| Compound | Space group | expt. | Method | Remark | Average volume per atom [A^3/atom] |
|---|---|---|---|---|---|
| Ca3MgNb2N6 | P1 | - | optB88-vdW | - | 15.0 |
| Mo2CoNi2Si4 | P-3m1 | - | PBEsol | - | 13.7 |
| Ru2NiCuLa2Ge4 | C222, no. 21 | - | SevenNet-0 (machine-learned potential) | - | 18.7 |
| ZnTeMoO6 | P21212, no. 18 | volume 13.16 Å³/atom (293 K, diffraction) | r2SCAN+D3(BJ) | - | 12.9 |
| Ni5Pd4Fe2 | C2/m, no. 12 | - | r2SCAN | - | 12.5 |
| TiHf2Si2 | P4/mbm, no. 127 | - | HSE06 | - | 17.1 |
| RbBiF6 | R-3 | volume 16.93 Å³/atom (diffraction) | PBEsol | - | 17.5 |
| Ga4SeS3 | C2/m | - | HSE06+D3 | - | 23.0 |
| SnBr2 | P63/m | - | PBEsol | - | 30.6 |
| AlPt6Hf | P4/mmm, no. 123 | - | HISS | - | 15.2 |
| AgIrAu10 | P-1 | - | r2SCAN | - | 17.2 |
| PdIr2Cr | R-3m, no. 166 | - | PBEsol | - | 13.5 |
| InGa5Sb3Bi3 | Pmm2, no. 25 | - | r2SCAN | - | 31.5 |
| Pb3CaO2Po2 | Imma, no. 74 | - | r2SCAN | - | 27.3 |
| chalcopyrite InCuS2 | I-42d, no. 122 | volume 21.04 Å³/atom (diffraction) | PET-OMat-S (machine-learned potential) | - | 21.7 |
| ordered Ta0.75Nb0.25Fe3 | Im-3m, no. 229 | - | SevenNet-0 (machine-learned potential) | - | 13.0 |
| ordered MnP0.25Sb0.625As0.125 | Cm, no. 8 | - | MACE-MPA-0 (machine-learned potential) | doubtful | 17.7 |
| Sc2S2Te | Cm, no. 8 | - | r2SCAN+rVV10 | - | 23.6 |
| PbCdSn2S4 | Pm | - | rVV10 | - | 25.3 |
| Ni2CoFe9Mn3 | Cm, no. 8 | - | MEAM (force field) | - | 11.7 |
| PdNiPt8La2 | P-6m2, no. 187 | - | PET-OMat-S (machine-learned potential) | - | 18.5 |
| Nb5MoN6 | P-31m | - | r2SCAN | - | 10.7 |
| Pd6Pt2V | Fmmm, no. 69 | - | PBEsol | - | 14.4 |
| ordered Cd0.5Hg0.5Te0.5S0.5 | Cc, no. 9 | - | PET-OMat-S (machine-learned potential) | - | 31.2 |
| PdSe | P63/mmc, no. 194 | PdSe (P42/mbc): volume 19.50 Å³/atom (153 K, diffraction) | PBEsol | - | 17.8 |
| HgGa4Sb4Te | R3m | - | SevenNet-l3i5 (machine-learned potential) | - | 31.0 |
| Fe2Si | P4/mmm, no. 123 | - | PBEsol | - | 10.4 |
| Pt2CoGe4 | C2/m, no. 12 | - | SevenNet-l3i5 (machine-learned potential) | - | 16.3 |
| LaCN2F | Cmcm, no. 63 | - | HSE06 | - | 13.3 |
| RhTa | P4/nmm, no. 129 | - | PBEsol | - | 15.8 |
| AlBN2 | Pc, no. 7 | - | SevenNet-0 (machine-learned potential) | - | 9.2 |
| Mn5Te6 | R-3 | - | r2SCAN | doubtful: it relaxed to a cell whose proportions differ from the given one's by over 8% | 26.2 |